DFT results

- Co2Ni3Si10 (space group Immm, No. 71): SevenNet-l3i5 (machine-learned potential) lowest optical phonon at the zone centre (negative if imaginary) 71.63 cm⁻¹
- Hf5N6Zr (space group P-6m2, No. 187), biaxially strained by -3.6% in the (11-20) plane: PW91 calculated band gap 0.00 eV
- Nb2W3C2N3 (space group P-6m2): DFT-r2SCAN density of states within about 0.2 eV of the Fermi level 0.233 states/eV per atom
- CsFeO8Se2 (space group P321, No. 150): DFT-r2SCAN net magnetic moment 0.00 μB/atom
- AlGaN3Sc (space group Imm2, No. 44), biaxially strained by -1% in the (001) plane: DFT-PBE volume 9.8 Å³/atom
- Al3As2Sb (space group P3m1, No. 156), biaxially strained by -1.5% in the (0001) plane: MACE-MPA-0 (machine-learned potential) volume 24.8 Å³/atom
- SrZrO3 (space group P4mm), at 5 GPa: DFT-PBEsol calculated smallest direct gap 3.652 eV
- GeO6Si2 (space group C2, No. 5), ε_biax = -2.4% in the (001) plane, all other strains zero: rigid-ion Morse (force field) energy relative to the unstrained cell 3.967 meV/atom, mean in-plane stress, positive in tension -2.042 GPa
- Na2O (space group Pn-3m, No. 224), 2 GPa: DFT (LDA) lattice constant a 4.815 Å, density 1.844 g/cm³, mean distance to the nearest neighbour 2.085 Å, mean distance from the Na site to its 2 nearest neighbours 2.085 Å; vs experiment: Na2O (Fm-3m) at ambient pressure: density 2.395 g/cm³
- spinel N4Sn3 (space group Fd-3m, No. 227): revTPSS volume 13.4 Å³/atom
- Bi (space group P4/nmm, No. 129), 1.5 GPa: DFT-PBEsol (remark: doubtful: the cell may not be fully relaxed) volume 32.4 Å³/atom; vs experiment: Bi (R-3m) at ambient pressure: volume 35.38 Å³/atom (diffraction)
- 1T-Se2Ti, 3 GPa: r2SCAN+D3(BJ) volume 20.4 Å³/atom; vs experiment: Se2Ti (P-3m1) at ambient pressure: volume 21.80 Å³/atom (diffraction)
- CdZnS2 (space group F-43m): DFT-PBE formation energy -0.71 eV/atom
- Ba2O6SnZr (space group Fm-3m, No. 225): DFT-r2SCAN volume 14.5 Å³/atom
- O8TiVW2 (space group Cm, No. 8): DFT-r2SCAN formation energy -2.45 eV/atom
- GeO6Pb2Zr (space group Amm2, No. 38), ε_biax = -3.6% in the (100) plane, all other strains zero: PET-MAD-S 1.6 (machine-learned potential) energy relative to the unstrained cell 25.64 meV/atom, mean in-plane stress, positive in tension -9.204 GPa
- LaTaO4 (space group P-4m2): GW (G₀W₀@PBE) calculated smallest direct gap 3.813 eV
- Mn3CuZn4 (space group Im-3m): DFT-PBE density of states within about 0.4 eV of the Fermi level 0.521 states/eV per atom, largest spin moment on one atom 3.264 μB
- Ge2N2O (space group Cmc21, No. 36): PBE+D3(BJ) calculated smallest direct gap 2.673 eV
- Ag6SiMoO8 (space group R3): PBEsol+U (remark: doubtful: it relaxed to a cell whose proportions differ from the given one's by over 8%) mean electron effective mass 0.61 m_e
- CuFeLa4O8 (space group Cmmm, No. 65): DFT-PBE net magnetic moment 0.21 μB/atom
- SrGa2Se4 (space group Cccm), +2.4% biaxial strain in the (010) plane: MACE-MPA-0 (machine-learned potential) energy relative to the unstrained cell 7.621 meV/atom, mean in-plane stress, positive in tension 1.726 GPa
- LaO3Sc (space group P3m1, No. 156): MACE-MPA-0 (machine-learned potential) volume 14.3 Å³/atom; vs experiment: LaO3Sc (Pnma): volume 13.31 Å³/atom (diffraction)
- Br2H8N4Zn (space group C2/m, No. 12), ε_biax = +2% in the (001) plane, all other strains zero: HSE06@PBE calculated smallest direct gap 5.722 eV
- AsIn2P (space group P-4m2, No. 115), biaxially strained by +2.4% in the (001) plane: PBE+D3 lowest optical phonon at the zone centre (negative if imaginary) 57.20 cm⁻¹
- dolomite-type C2CdMgO6, biaxially strained by -0.5% in the (0001) plane: HSE06@PBE calculated band gap 5.39 eV
- GaAl5P3As3 (space group P3m1), at 2 GPa: DFT-PBEsol volume 21.1 Å³/atom
- AsNb2P3Ta2 (space group C2, No. 5), -1% [100] uniaxial strain: PET-OMat-S (machine-learned potential) volume 16.4 Å³/atom
- BiIn (space group P63/mmc, No. 194): DFT (LDA) mean Fermi velocity 8.562 10⁵ m/s, energy relative to the P4/nmm structure 65.34 meV/atom
- N2NbTa (space group P-6m2, No. 187): DFT (LDA) density of states within about 0.2 eV of the Fermi level 0.088 states/eV per atom
- AlHf4N3 (space group P63/mmc, No. 194), biaxially strained by +1% in the (0001) plane: DFT-r2SCAN density of states within about 0.4 eV of the Fermi level 0.233 states/eV per atom
- 1T-PtTe2: DFT-r2SCAN calculated band gap 0.00 eV; vs experiment: PtTe2 (layered 1T, P-3m1): band gap 0.5 eV (monolayer, scanning tunneling spectroscopy)